Simulation summary

[r2SCAN] manganoquadratite (AgMnAsS3): electron occupation of the 4p subshell per arsenic atom = 2.7, electron occupation of the 3p subshell per sulfur atom = 4.8, VBM-referenced center of mass of the occupied S 3p partial DOS = -3.43 eV
[r²SCAN+rVV10] Cs3Ag2HgCl9 (P-3m1): imaginary dielectric function ε_2 (interband only) at 3 eV = 0.34, imaginary dielectric function ε_2 (interband only) at 5 eV = 0.73
[r²SCAN+rVV10] K2MgCdSb2 (P-4m2): unsigned quadrupole coupling constant (QCC) of Mg = 0.936 MHz, frequency of the uppermost Mg NQR line = 0.281 MHz, EFG V_zz (Cd) = 0.40 ×10²¹ V/m², (V_xx − V_yy)/V_zz at the Cd site = 0.00, EFG V_zz (Sb) = -10.3 ×10²¹ V/m², (V_xx − V_yy)/V_zz at the Sb site = 0.64
[r²SCAN+U] PbCo2V2O8 (I41cd): atomic volume = 12.5 Å3/atom
[r²SCAN+rVV10] 2H-niobium diselenide (P63/mmc): unscreened Drude plasma energy = 1.57 eV, minimum principal-axis bare plasma energy ħω_p,min = 1.42 eV, lowest plasmon excitation energy = 20.78 eV, solar-weighted absorptance of an optically thick sample = 66 %, daylight transmission at 10 nm thickness = 45 %, width of the hyperbolic region = 0.00 eV [experimental value: plasma energy = 2.71 eV (in the basal plane, from the integrated optical conductivity, on a single crystal)]
[r2SCAN] Y2Ti2SiO9 (C2/m): mean Bader basin volume V_Bader of Y = 12.8 Å³, mean Bader basin volume V_Bader of Ti = 6.7 Å³, mean Bader basin volume V_Bader of Si = 2.7 Å³, mean Bader basin volume V_Bader of O = 13.3 Å³
[HSE06] MnIn5Br8 (R3m): calculated energy band gap = 0.60 eV
[r2SCAN] ZrPdAu4 (C2/m): electron occupation of the 4d subshell per zirconium atom = 3.1, DOS-weighted average of E − E_F over occupied Zr 4d states = -3.13 eV, electron occupation of the 4d subshell per palladium atom = 9.4, DOS-weighted average of E − E_F over occupied Pd 4d states = -2.77 eV, electron occupation of the 5d subshell per gold atom = 9.6, DOS-weighted average of E − E_F over occupied Au 5d states = -4.84 eV
[r2SCAN] YCo2GeB (I4mm): EFG V_zz (Ge) = 4.90 ×10²¹ V/m², (V_xx − V_yy)/V_zz at the Ge site = 0.00, unsigned quadrupole coupling constant (QCC) of Ge = 23.2 MHz, frequency of the uppermost Ge NQR line = 3.87 MHz, EFG V_zz (B) = 1.33 ×10²¹ V/m², (V_xx − V_yy)/V_zz at the B site = 0.00
[r²SCAN+rVV10] CuZr4Te8 (F-43m): electron occupation of the 3d subshell per copper atom = 9.8, DOS-weighted average of E − E_F over occupied Cu 3d states = -2.72 eV, electron occupation of the 4d subshell per zirconium atom = 2.9, DOS-weighted average of E − E_F over occupied Zr 4d states = -3.05 eV, electron occupation of the 5s subshell per tellurium atom = 1.8, DOS-weighted average of E − E_F over occupied Te 5s states = -11.51 eV
[r2SCAN] FeNi12Sb3 (P4/mmm): formation energy per atom = -0.09 eV per atom
[r²SCAN+rVV10] C18H18INOS (P-1): distance to the convex hull = 177 meV atom⁻¹, cohesive energy E_c = 4.90 eV per atom, density = 1.69 g/cm3, formation energy with SOC = -0.074 eV per atom
[r²SCAN+rVV10] Cs2CuBr5 (I4mm): average electron effective mass = 5.00 m₀
[r2SCAN] MgAlF5 (Immm): effective mass of holes in the c direction = 2.4 m₀, hole effective mass along b = 3.1 m₀, a-axis hole mass m_h,a = 7.6 m₀
[r2SCAN] HfNi4Al8 (I4/mmm): perceptual lightness L* = 78, a* = 0.00, yellowness (b*) = 5, metric chroma C*_ab = 5
[r²SCAN+rVV10] C14H14N4O3 (P-1): average electron effective mass = 16.00 m₀
[r2SCAN] Pd2AuBi (Fm-3m): atomic volume = 18.2 Å3/atom
[r2SCAN] BaMgTl (P4/nmm): Fermi-level DOS projected onto Ba 5d orbitals (per eV per Ba atom) = 0.66, Fermi-level DOS projected onto Tl 6s orbitals (per eV per Tl atom) = 0.021, Fermi-level DOS projected onto Tl 6p orbitals (per eV per Tl atom) = 1.10
[r2SCAN] HfNbNiGe2 (C2/m): calculated energy band gap = 0.00 eV
[r²SCAN+rVV10] Sr3GeS4 (Pmm2): splitting of the top two valence bands = 1.15 eV
[r²SCAN+rVV10] C6H15Cl2N (P-1): mean Bader basin volume V_Bader of C = 8.8 Å³, mean Bader basin volume V_Bader of H = 5.9 Å³, mean Bader basin volume V_Bader of N = 8.6 Å³, mean Bader basin volume V_Bader of Cl = 32.6 Å³
[r2SCAN] Li3AuO2 (P42/mnm): mean Bader charge on lithium atoms = 0.89 e, mean Bader charge on gold atoms = 0.12 e, mean Bader charge on oxygen atoms = -1.39 e
[r²SCAN+rVV10] C8H10BrNO (P-1): formation energy per atom = -0.23 eV per atom
[r2SCAN] Mn5Si (Amm2): Fermi-level DOS projected onto Mn 3d orbitals (per eV per Mn atom) = 0.47, Fermi-level DOS projected onto Si 3p orbitals (per eV per Si atom) = 0.25
[r2SCAN] YScCu2Sn2 (P3m1): NN Cu–Sn separation = 2.65 Å, NN Sc–Cu separation = 2.81 Å, NN Y–Cu separation = 2.88 Å
[r2SCAN] Sr2RhGa6 (P-3m1): formation energy per atom = -0.49 eV per atom
[r2SCAN] CaSc3Pd8 (R3m): electron occupation of the 3d subshell per scandium atom = 1.7, DOS-weighted average of E − E_F over occupied Sc 3d states = -2.24 eV, electron occupation of the 4d subshell per palladium atom = 9.3, DOS-weighted average of E − E_F over occupied Pd 4d states = -3.17 eV
[r2SCAN] LiZrPd (P4/nmm): electron occupation of the 4d subshell per zirconium atom = 3.0, DOS-weighted average of E − E_F over occupied Zr 4d states = -1.71 eV, electron occupation of the 4d subshell per palladium atom = 9.4, DOS-weighted average of E − E_F over occupied Pd 4d states = -3.27 eV
[r²SCAN+U shifted to the HSE06 gap] CrZrTiO6 (P42nm): calculated absorption edge offset above E_g = 0.05 eV, photon energy at which the direct absorption coefficient reaches 10 μm⁻¹ = 2.11 eV, absorption coefficient at 589 nm from direct transitions = 9.9 per μm, η_max of an ideal 0.5 μm thick solar cell (direct transitions only) = 26.8 %
[r²SCAN shifted to the HSE06 gap] Ba2ZnV2O8 (P21/c): refractive index for 589 nm light polarised parallel to the c-axis = 1.96, refractive index along the b axis at 589 nm = 1.99, RI at 589 nm (along a) = 1.99
[r²SCAN+rVV10] rhenium(V) chloride (ReCl5) (P21/c): calculated energy gap for the semiconducting spin direction = 2.08 eV
[r2SCAN] V2CrFe (P4/mmm): reflectance trough wavelength = 630 nm, minimum reflectance of the dip = 53 %